ordered GaSe0.5S0.5 [#160] | PBE+D3(BJ) | average volume per atom 23 Å^3/atom
CO2 [#136] | r2SCAN | average volume per atom 9 Å^3/atom [measured: CO2 (Pa-3): volume = 14.82 Å³/atom (150 K, diffraction)]